Calculated properties

compound & space group & system & measured & theory & remark & result \\
\hline
MgZnSe$_2$ & #166 & - & - & r2SCAN & - & minimum optical phonon frequency ω$_{min}$ at the Γ point (imaginary modes negative) 62.06 cm-1 \\
Al$_2$InP$_3$ & #182 & -3.6% equibiaxial strain in (10$\bar{1}$0) & - & TM & - & electronic DOS in a window of about ±0.4 eV centered on the Fermi energy 0.235 states/eV per atom; strain energy 24.31 meV atom⁻¹; avg. in-plane stress (+ = tension) -6.569 GPa \\
Zr$_3$TaV$_4$Ge$_4$ & #107 & - & - & SOGGA & - & formation energy from the elements -0.7 eV per atom \\
Cs$_2$SnHgCl$_6$ & #148 & - & - & HSE06 & - & calculated band-gap energy 1.1 eV \\
ZrAuInSn & Pmmm & - & - & HSE06 & - & electronic DOS in a window of about ±0.2 eV centered on the Fermi energy 0.365 states/eV per atom; Fermi-surface average of v$_F$ 6.805 10⁵ m/s \\
Nb$_5$Ag & #123 & fixed Nb$_5$Cu cell & - & r2SCAN & - & electronic DOS in a window of about ±0.2 eV centered on the Fermi energy 0.891 states/eV per atom \\
alpha-cristobalite GeO2 & P41212 & - & GeO2 (rutile, P42/mnm): band gap 4.68 eV (10 K, optical absorption) & r2SCAN & - & calculated band-gap energy 4.2 eV \\
GeSb$_3$ & #166 & - & - & SOGGA & doubtful: it relaxed to a cell whose proportions differ from the given one's by over 8% & volume per atom 26 Å³ per atom \\
LiZnBiF$_6$ & #143 & - & - & RPA@r²SCAN & - & formation energy from the elements -2.6 eV per atom \\
W$_2$IrPt & #123 & - & - & PET-MAD-S 1.6 (machine-learned potential) & - & formation energy from the elements -0.2 eV per atom \\
ReFePd & P3m1 & - & - & HSE06 & not the ground state; doubtful & minimum optical phonon frequency ω$_{min}$ at the Γ point (imaginary modes negative) 76.08 cm-1 \\
CsLiMnTe$_2$ & #119 & +1.6% equibiaxial strain in (001) & - & PBEsol & not the ground state & calculated band-gap energy 0.4 eV \\
Cd$_2$Be$_2$STe$_3$ & #156 & - & - & HSE06 & - & calculated lowest direct bandgap 1.226 eV; hole conductivity effective mass (directional harmonic mean) 0.343 m0 \\
RbCa2Cl5 & Immm & at 1.5 GPa & - & r²SCAN+D3(BJ) & - & minimum optical phonon frequency ω$_{min}$ at the Γ point (imaginary modes negative) 62.27 cm-1; ε$_∞$ (isotropic average) 2.855; mean long-wavelength refractive index 1.690 \\
Ba2SrSc & P4mm & - & - & PBEsol & doubtful & Fermi-surface average of v$_F$ 1.971 10⁵ m/s \\
CsKBiF$_6$ & #156 & - & - & SevenNet-0 (machine-learned potential) & - & volume per atom 20 Å³ per atom \\